DFT results

| crystal | symmetry | system | method | remark | result | experiment |
|---|---|---|---|---|---|---|
| WMoS4 | - | sheet, +1.5% uniaxial strain in its plane, at right angles to a shortest lattice vector, other dimensions held | HSE06@PBE | - | calculated lowest direct bandgap 2.322 eV | - |
| monoclinic HfWN2 | Cm | - | PET-OMAD-S (machine-learned potential) | - | G_Hill 168.8 GPa; Young's modulus (Voigt–Reuss–Hill average) 423.9 GPa; frequency of the highest optical mode at Γ in the computed cell 581.4 1/cm; relative energy E_rel (reference: C2/m ordering) -5.817 meV atom⁻¹; νH 0.255; isotropic aggregate VP 5.863 km/s | - |
| monoclinic InCu7O4 | C2/m | +3.6% isotropic strain within the (001) plane | optB88-vdW | - | calculated band-gap energy 0.55 eV | - |
| monoclinic In3SbS2Se4 | Cm | - | PBE+D3(BJ) | - | mean atomic volume 25.1 Å3/atom | - |
| hexagonal ordered GaSe0.5S0.5 | P63mc | uniaxially strained by +2% along [1-100] | PBE+D3(BJ) | - | minimum optical phonon frequency ω_min at the Γ point (imaginary modes negative) 22.10 1/cm | - |
| tetragonal ErSbO4 | I-4m2 | - | GGA-PBEsol | - | ρ_calc 6.615 g/cc; ⟨dNN⟩ 2.019 Å; a-axis lattice constant 3.995 Å; c 11.10 Å; avg. NN distance at the Sb site (6 neighbors) 2.012 Å | - |
| rhombohedral CaCN2 | R-3m | (0001) in-plane biaxial strain of +1%, no out-of-plane cell relaxation | GGA-PBEsol | - | electron effective mass m* 0.61 m₀ | - |
| cubic Sc3PbC | Pm-3m | - | GGA-PBEsol | - | mean atomic volume 18.3 Å3/atom | - |
| rhombohedral Ge2C3 | R-3m | - | LAK | - | calculated band-gap energy 0.00 eV | - |
| CuIn | R-3m | at 5 GPa | GGA-PBE | - | ΔV/V -6.446 % | - |
| tetragonal ordered Cs0.5K0.5SnCl3 | P4/mmm | - | SevenNet-l3i5 (machine-learned potential) | - | elastic tensor component C44 3.93 GPa | - |
| W2Mo2Te5SSe2 | Cm | +2.4% biaxial strain in the (100) plane | optB88-vdW | - | hole effective mass (harmonic mean over directions) 1.044 m₀ | - |
| NiFe | C2/m | -1.5% uniaxial strain along [010] | GGA-PBE | - | electronic DOS in a window of about ±0.2 eV centered on the Fermi energy 0.945 states/eV per atom; mean Fermi velocity ⟨vF⟩ 2.737 10⁵ m/s; degree of spin polarisation around EF -63.55 %; max. atomic spin moment ms 2.612 Bohr magnetons; energy relative to the unstrained structure 2.187 meV atom⁻¹; uniaxial stress (+ tensile, − compressive) -4.072 GPa | unstrained Fe0.5Ni0.5 (alloy, Fm-3m): ordered moment 2.6 μB (for Fe, neutron diffraction and magnetometry) |
| orthorhombic TiTaAl2 | Amm2 | +1% isotropic strain within the (010) plane | GGA-PBEsol | - | electronic DOS in a window of about ±0.4 eV centered on the Fermi energy 0.663 states/eV per atom; energy relative to the unstrained structure 2.908 meV atom⁻¹; average in-plane stress (tensile positive) 3.003 GPa | - |
| hexagonal PtNiGe | P63/mmc | - | GGA-PBE | - | electronic DOS in a window of about ±0.2 eV centered on the Fermi energy 0.636 states/eV per atom | - |
| tetragonal NbRu | - | uniaxially strained by -2.4% along [110] | GGA-PBEsol | - | mean atomic volume 15.4 Å3/atom | unstrained NbRu (P4/mmm): volume 15.88 Å³/atom (diffraction) |
| TaTiWC3 | I4mm | - | r²SCAN | doubtful: it includes the strain energy of another functional's geometry | ΔHf -0.59 eV atom⁻¹ | - |
| tetragonal Li4PbSe2I2 | P4/mmm | - | GGA-PBEsol | without LO-TO splitting | highest-frequency Γ mode without LO–TO splitting 434 1/cm | - |
| MoC | P63/mmc | - | LAK | - | ΔHf 0.06 eV atom⁻¹ | MoC (phase not stated): formation enthalpy -2 kcal/mol (298 K) |
| tetragonal SrCo2ZrO6 | P4/mmm | - | SevenNet-0 (machine-learned potential) | without LO-TO splitting | highest-frequency Γ mode without LO–TO splitting 671 1/cm | - |
| orthorhombic ordered HfSi0.5Ge0.5 | Pmmm | - | GGA-PBE | - | ΔHf -0.45 eV atom⁻¹ | - |
| CaZn3O4 | Amm2 | - | r²SCAN | - | mean atomic volume 13.1 Å3/atom | - |
| AgInCuSn | Pm | -1.2% biaxial strain in the (001) plane | GGA-PBEsol | doubtful | lattice strain perpendicular to the (001) planes 1.925 % | - |
| α-CuInSe2 | - | (001) in-plane biaxial strain of +2%, no out-of-plane cell relaxation | GGA-PBE | - | energy relative to the unstrained structure 6.344 meV atom⁻¹; average in-plane stress (tensile positive) 2.101 GPa | - |
| trigonal ZrSiC2 | P3m1 | uniaxially strained by +3% along [1-100] | GGA-PBE | without LO-TO splitting | highest-frequency Γ mode without LO–TO splitting 822 1/cm | - |
| sarcopside-type Ni3P2O8 | P21/c | at 9 gigapascals | PBE+U | - | net magnetization 0.46 μ_B/atom | - |
| orthorhombic RbZnVF6 | Imma | - | PBE+U | - | ΔHf -3.03 eV atom⁻¹ | - |
| Hf2SnGeO8 | Immm | at 2.5 GPa | HSE06@PBE | - | calculated band-gap energy 3.89 eV | - |
| defect chalcopyrite MnGa2S4 | - | ferromagnetic (101) planes stacked antiferromagnetically | GGA-PBE | doubtful: it includes the strain energy of another functional's geometry | E − EFM (FM-initialized reference) -11.30 meV per Mn atom | - |
| Cs2Sn2Cl3Br3 | Pmm2 | - | MS2 | - | hole effective mass (harmonic mean over directions) 0.122 m₀ | - |
| InGaO3 | Cm | +1.5% biaxial strain in the (100) plane | GGA-PBE | - | mean atomic volume 12.6 Å3/atom | unstrained InGaO3 (P63/mmc): volume 11.42 Å³/atom (diffraction) |
| monoclinic ordered Ga0.5Al1.5O3 | Pm | - | GGA-PBE | - | a-axis lattice constant 5.334 Å; b-axis lattice constant 3.078 Å; c 6.173 Å; ρ_calc 4.221 g/cc; ⟨dNN⟩ 1.892 Å; conventional-cell β 106.7 ° | - |